First-principles data

Crystal & Symmetry & expt. & Functional & Volume [Å³ per atom] \\
\hline
KCo₂F₆ & P312 & - & r2SCAN+U & 15.3 \\
SrCuCrF₇ & C2/c & - & HSE06 hybrid DFT & 14.3 \\
RbAgPa₂Se₆ & P3̄1m & - & r2SCAN+rVV10 & 33.8 \\
KAgPo & Pnma & - & r2SCAN+rVV10 & 30.4 \\
RbVO3 & P4mm & RbVO3 (Pbcm): volume 17.18 Å³/atom (diffraction) & r2SCAN meta-GGA & 14.6 \\
TlVCl₃ & P6₃/mmc & - & r2SCAN+rVV10 & 24.0 \\
Rb₄FeSbCl₁₂ & P4/mmm & - & r2SCAN+U+rVV10 & 27.3 \\
Y₃Ir & Pnma & - & r2SCAN meta-GGA & 27.2 \\